Simulation summary

A Pd-for-Zn substitution in chalcopyrite zinc germanium arsenide (I-42d) (doped with 25% palladium) was studied in MN15-L, where its computed widest gap near the Fermi level equals 0.445 eV and its computed gap between filled and empty levels equals 0.000 eV. As measured, undoped ZnGeAs2 (chalcopyrite, I-42d) has a band gap of 1.15 eV (300 K).
hafnium germanate (I41/a) was studied in GW (G0W0@r2SCAN), where its computed widest gap near the Fermi level equals 6.569 eV and its computed gap between filled and empty levels equals 6.569 eV.
K3H2GeNO3 (P-1) was studied in BEEF-vdW, where its computed widest gap near the Fermi level equals 3.443 eV and its computed gap between filled and empty levels equals 3.443 eV.
A Ga-for-Si substitution (site 4 of 4) in ordered Si3.5Ge2.5C (C2) (substituted fraction x = 1/21) was studied in DFT-HSE06, where its computed widest gap near the Fermi level equals 0.754 eV and its computed gap between filled and empty levels equals 0.000 eV.
An O-for-F substitution (next to 8 F, 1 La, 1 Na and 2 Sr) in NaSrLaF6 (P3) (doped with 8.33% oxygen) was studied in evGW0@r2SCAN (remark: doubtful), where its computed widest gap near the Fermi level equals 5.922 eV.
A H-for-O substitution (site 2 of 2) in trirutile magnesium tantalate (substituted fraction x = 1/24) was studied in revPBE0 (remark: doubtful: the cell isn't fully relaxed), where its computed widest gap near the Fermi level equals 4.335 eV, its net spin moment of the cell equals 1 μB and its largest spin moment on one atom equals 0.202 μB. In the lab, undoped MgTa2O6 (P42/mnm) shows a band gap of 4.28 eV (absorption edge in optical transmission).
Within DFT-r2SCAN, a N-for-O substitution in cubic cadmium peroxide (substituted fraction x = 1/16) is found to have a computed widest gap near the Fermi level of 1.032 eV and a computed gap between filled and empty levels of 0.000 eV.
A Bi-for-Si substitution in calcium silicon nitride (I-42d) (substituted fraction x = 1/16) was studied in DD-r2SCANH (remark: doubtful), where its computed widest gap near the Fermi level equals 2.029 eV. When undoped CaSiN2 (Pbca) is measured, the optical gap is 4.5 eV (at an unstated temperature, by diffuse reflectance).
A Sr-for-K substitution in KIn2ClBr2 (I4/mmm) (substituted fraction x = 1/5) was studied in DFT-r2SCAN, where its computed widest gap near the Fermi level equals 1.998 eV and its computed gap between filled and empty levels equals 0.000 eV.
A Mn-for-Ag substitution in K2AgAs (Cmcm) (doped with 25% manganese) was studied in DFT-PBEsol (remark: doubtful), where its computed widest gap near the Fermi level equals 0.322 eV.
A Se-for-Br substitution in Cs2PdI2Br4 (I4/mmm) (substituted fraction x = 1/16) was studied in DFT-HSE06, where its computed widest gap near the Fermi level equals 0.642 eV and its computed gap between filled and empty levels equals 0.000 eV.
Within DD-RSH-CAM, ramsdellite titanium dioxide (Pnma) is found to have a computed widest gap near the Fermi level of 5.217 eV and a computed gap between filled and empty levels of 5.217 eV. In the lab, TiO2 (phase not stated) shows a band gap of 3.05 eV (above 800 K).
Within DD-PBE0, monoclinic WO3 (P21/c) is found to have a computed widest gap near the Fermi level of 2.914 eV and a computed gap between filled and empty levels of 2.914 eV. In experiments on it, the band gap is 2.6 eV (bulk).
Within RS-DDH, an As-for-O substitution (next to 5 Li and 1 Nb) in cation-ordered rock salt lithium orthoniobate (substituted fraction x = 1/16) (remark: doubtful) is found to have a computed widest gap near the Fermi level of 2.461 eV.
BaSrHgSn (F-43m) was studied in r2SCANh, where its computed widest gap near the Fermi level equals 0.586 eV and its computed gap between filled and empty levels equals 0.586 eV.
ordered Cd0.8Zn0.2Se0.2Te0.8 (I-4m2) was studied in DFT-r2SCAN, where its computed widest gap near the Fermi level equals 1.097 eV and its computed gap between filled and empty levels equals 1.097 eV.